Formula	Space group	Theory	Remark	Volume [Å³ per atom]	experiment
Sc4PbBa2O9	R-3m	r2SCAN meta-GGA	-	14	-
BiAuOS	Cmme	SevenNet-l3i5 (machine-learned potential)	-	19	-
Cu4Ag2As2Se3S5	Cm	MACE-MPA-0 (machine-learned potential)	-	21	-
CuAg4	P4/nmm	r2SCAN meta-GGA	-	16	-
In2Ga2P3As	Cm	HSE06 hybrid DFT	-	24	-
K2MgGeS4	C2	r2SCAN+D3(BJ)	-	26	-
Al4ScY3O12	Pm	r2SCAN+D3(BJ)-ATM	-	10	-
TiCeGe	P4/nmm	r2SCAN meta-GGA	doubtful	23	-
CaB4 (calcium tetraboride)	Pnma	DFT (PBEsol)	-	10	-
Ta2PtS4Se2	C2/m	rVV10	-	21	-
Sc2Te3 (scandium sesquitelluride)	Immm	DFT (PBEsol)	-	29	Sc2Te3 (Fddd): volume 29.41 Å³/atom (298 K, diffraction)
ZrVMo2N4	P2/m	DFT (PBEsol)	-	10	-
Sn3Si2	Imma	HSE06 hybrid DFT	-	28	-
Pt2GeSi2	P21/m	PET-MAD-S 1.6 (machine-learned potential)	-	17	-
BiPdHf	P-62m	DFT (PBEsol)	-	20	-
Pt2Rh4Sc2B	I4/mmm	r2SCAN meta-GGA	-	14	-
AuBa2N	R3m	SevenNet-l3i5 (machine-learned potential)	-	29	-
Hf4GePN2	P-6m2	r2SCAN meta-GGA	-	15	-
Au4PtPdCa	I-4m2	r2SCAN+SOC	-	18	-
Al2Rb2Se3S	P1	HSE06 hybrid DFT	-	32	-
La3MnGaS7	P63	HSE06 hybrid DFT	not the ground state	23	volume 22.68 Å³/atom (diffraction)
W2Mo2NbCrC6	Cm	r2SCAN meta-GGA	-	10	-
Zr2VSe6	R-3	rev-vdW-DF2	-	23	-
FeMoTi2	P4/mmm	EAM (force field)	-	15	-
ZnMg3O4	Cm	HSE06 hybrid DFT	-	12	-
Ru3Ta3GeSi2	P-62m	N12	-	15	-
AgCu3Ca4Te4F4	I-42m	r2SCAN meta-GGA	-	19	-
AlCu3Ti2	P63/mmc	r2SCAN meta-GGA	-	14	-
InSe (indium(II) selenide)	P-1	rev-vdW-DF2	-	27	-
ZnMo2Ti3	P4/mmm	PET-OMat-S (machine-learned potential)	-	16	-
Al2Ru3W	P4/mmm	DFT (PBEsol)	-	14	-
Tl2Cu2HfS4	C2/m	r2SCAN meta-GGA	-	21	-